Computed values

| compound | symmetry | system | theory | remark | result | experiment |
|---|---|---|---|---|---|---|
| Ba4GeTeI2 | P2/m | Sb substituting for Ge, 1 in 4 | DFT (r2SCAN) | - | lattice constant a 8.693 Å; lattice parameter b 4.990 Å; unit-cell parameter c 8.742 Å; mean dopant-site bond length (CN = 6) 3.434 Å; volumetric strain based on volume per atom -0.409 % | - |
| cubic AlMoNiTa | F-43m, No. 216 | - | DFT (r2SCAN) | - | lattice constant a 6.166 Å | - |
| rhombohedral Al9Ca2La | R-3m, No. 166 | - | DFT (r2SCAN) | - | lattice constant a 5.653 Å; unit-cell parameter c 26.65 Å | - |
| triclinic Fe2S6Se9Zn13 | P1, No. 1 | dopants close together | hybrid DFT (HSE06) | - | lattice constant a 6.859 Å; lattice parameter b 9.697 Å; unit-cell parameter c 10.48 Å; d_min(Fe–Fe) 3.784 Å | - |
| tetragonal Al2Co3Fe | P4/mmm, No. 123 | substitutional Cu on the Co site (CuCo) (8-fold site), on 1 of 12 sublattice sites | DFT (PBEsol) | - | lattice constant a 2.839 Å; unit-cell parameter c 8.463 Å; mean dopant-site bond length (CN = 8) 2.500 Å; volumetric strain based on volume per atom 1.249 % | - |
| monoclinic AlFeLa2O6 | C2/m, No. 12 | substitutional Cd on the Fe site (CdFe), on 1 of 4 sublattice sites | hybrid DFT (HSE06) | not the ground state | lattice constant a 9.561 Å; lattice parameter b 5.453 Å; unit-cell parameter c 5.518 Å; mean dopant-site bond length (CN = 6) 2.193 Å; volumetric strain based on volume per atom 2.608 % | - |
| tetragonal Mn2Si2Y | I4/mmm, No. 139 | - | DFT (PBEsol) | - | lattice constant a 3.843 Å; unit-cell parameter c 10.24 Å | a = 3.923, c = 10.446 Å (ThCr2Si2 type, powder, X-ray diffraction) |
| cubic Ba4O3 | P-43m, No. 215 | substitutional Sr on the Ba site (SrBa), on 1 of 16 sublattice sites | DFT (r2SCAN) | - | lattice constant a 6.038 Å; mean dopant-site bond length (CN = 3) 2.437 Å; volumetric strain based on volume per atom -1.137 % | - |
| CrCoGe | P63/mmc | - | DFT (PBEsol) | - | lattice constant a 4.046 Å; unit-cell parameter c 5.003 Å | a = 4.092, c = 5.145 Å (300 K, diffraction) |
| TiP2O6F2 | P-3 | - | HSE06+D3 | - | lattice constant a 5.140 Å; unit-cell parameter c 6.264 Å; ρ 2.825 g/cm3; average nearest-neighbor distance 1.548 Å; average layer-to-layer distance 6.264 Å | - |
| trigonal InSb5Te9 | P3m1, No. 156 | - | r2SCAN+D3(BJ) | - | lattice constant a 4.279 Å; unit-cell parameter c 30.70 Å | - |
| orthorhombic AuZnZr2 | Fmmm, No. 69 | - | DFT (PBEsol) | - | lattice constant a 5.937 Å; lattice parameter b 5.981 Å; unit-cell parameter c 8.250 Å; ρ 10.09 g/cm3; average nearest-neighbor distance 2.948 Å; average distance d_avg from Zn to the 12 nearest atoms 2.959 Å | - |
| trigonal Ag3Mg4Rh2 | P-3m1, No. 164 | - | DFT (r2SCAN) | - | lattice constant a 4.455 Å; unit-cell parameter c 8.502 Å; ρ 7.121 g/cm3; average nearest-neighbor distance 2.731 Å; shortest interatomic distance 2.718 Å | - |
| Sc5BiTe4 | C2/m | Se substituting for Te (site 1 of 2), 1 in 12 | DFT (r2SCAN) | - | lattice constant a 7.218 Å; lattice parameter b 20.83 Å; unit-cell parameter c 4.160 Å; mean dopant-site bond length (CN = 6) 2.647 Å; volumetric strain based on volume per atom -1.199 % | - |
| CsLi2BaBr5 | P4/mmm | - | DFT (PBEsol) | - | lattice constant a 5.238 Å; unit-cell parameter c 10.02 Å | - |
| tetragonal MgS4Zn3 | I-42m, No. 121 | substitutional Sb on the S site (SbS), on 1 of 16 sublattice sites | DFT (r2SCAN) | - | lattice constant a 5.465 Å; unit-cell parameter c 11.13 Å; mean dopant-site bond length (CN = 4) 2.599 Å; volumetric strain based on volume per atom 2.479 % | - |
| hexagonal MgYZn4 | P6/mmm, No. 191 | - | DFT (r2SCAN) | - | lattice constant a 4.290 Å; unit-cell parameter c 6.853 Å | - |
| rhombohedral LaSeTeTl | R3m, No. 160 | substitutional S on the Te site (STe), x_S = 14.3% | hybrid DFT (HSE06) | - | lattice constant a 4.509 Å; unit-cell parameter c 23.68 Å; mean dopant-site bond length (CN = 6) 3.243 Å; volumetric strain based on volume per atom -1.634 % | - |
| LaZnIn | C2/m | - | DFT (r2SCAN) | - | lattice constant a 11.29 Å; lattice parameter b 4.794 Å; unit-cell parameter c 8.121 Å; ρ 6.944 g/cm3; average nearest-neighbor distance 2.879 Å; average distance d_avg from In to the 4 nearest atoms 2.893 Å | - |
| triclinic AgIrLa2Zn | P-1, No. 2 | - | DFT (r2SCAN) | - | lattice constant a 4.329 Å; lattice parameter b 7.762 Å; unit-cell parameter c 7.824 Å | - |
| rhombohedral AuBa2Mg | R3m, No. 160 | substitutional Zn on the Mg site (ZnMg), on 1 of 7 sublattice sites | DFT (r2SCAN) | - | lattice constant a 4.774 Å; unit-cell parameter c 25.75 Å; mean dopant-site bond length (CN = 3) 2.715 Å; volumetric strain based on volume per atom -1.087 % | - |
| monoclinic Ge7S2Se3Te2 | Cm, No. 8 | - | DFT (r2SCAN) | - | lattice constant a 7.649 Å; lattice parameter b 3.970 Å; unit-cell parameter c 22.78 Å | - |
| monoclinic CdInLiSe3 | Cm, No. 8 | - | hybrid DFT (HSE06) | - | lattice constant a 14.11 Å; lattice parameter b 4.237 Å; unit-cell parameter c 6.026 Å; ρ 4.799 g/cm3; average nearest-neighbor distance 2.562 Å; β (conventional cell) 115.2 ° | - |
| hexagonal Au3Cu2Zr3 | P-62m, No. 189 | - | DFT (r2SCAN) | - | lattice constant a 6.899 Å; unit-cell parameter c 3.491 Å | - |
| monoclinic S5SeSn4Te2 | Pm, No. 6 | - | r2SCAN+D3(BJ) | - | lattice constant a 6.540 Å; lattice parameter b 3.778 Å; unit-cell parameter c 12.46 Å | - |
| rock-salt SnTe | Fm-3m | Cr substituting for Sn, 1 in 16 | DFT (r2SCAN) | - | lattice constant a 6.331 Å; mean dopant-site bond length (CN = 6) 3.008 Å; volumetric strain based on volume per atom -1.872 % | - |
| monoclinic HfN6TiZr4 | Pm, No. 6 | substitutional B on the N site (BN) (next to 2 Ti and 4 Zr), on 1 of 12 sublattice sites | DFT (r2SCAN) | - | lattice constant a 5.583 Å; lattice parameter b 3.219 Å; unit-cell parameter c 7.862 Å; mean dopant-site bond length (CN = 6) 2.263 Å; volumetric strain based on volume per atom 1.636 % | - |
| tetragonal As2LaNiRu | P4/nmm, No. 129 | - | DFT (r2SCAN) | - | lattice constant a 4.283 Å; unit-cell parameter c 9.596 Å; ρ 8.460 g/cm3; average nearest-neighbor distance 2.579 Å; shortest interatomic distance 2.395 Å | - |
| monoclinic CoPd | P2_1/m, No. 11 | - | DFT (PBEsol) | - | lattice constant a 2.628 Å; lattice parameter b 3.998 Å; unit-cell parameter c 5.018 Å; ρ 10.80 g/cm3; average nearest-neighbor distance 2.453 Å; average distance d_avg from Pd to the 13 nearest atoms 2.681 Å | - |
| triclinic As2Be2Ge2PSb | P1, No. 1 | - | DFT (r2SCAN) | - | lattice constant a 6.685 Å; lattice parameter b 6.692 Å; unit-cell parameter c 7.757 Å; ρ 4.714 g/cm3; average nearest-neighbor distance 2.277 Å; average distance d_avg from Ge to the 4 nearest atoms 2.471 Å | - |
| cubic AlO6Sr2Ti | Fm-3m, No. 225 | substitutional Ba on the Sr site (BaSr), on 1 of 8 sublattice sites | DFT (r2SCAN) | - | lattice constant a 7.730 Å; mean dopant-site bond length (CN = 12) 2.773 Å; volumetric strain based on volume per atom 1.072 % | - |
| O2Ti-II | - | substitutional Er on the Ti site (ErTi), on 1 of 16 sublattice sites | DFT (PBEsol) | - | lattice constant a 4.581 Å; lattice parameter b 5.517 Å; unit-cell parameter c 4.908 Å; mean dopant-site bond length (CN = 6) 2.133 Å; volumetric strain based on volume per atom 1.959 % | - |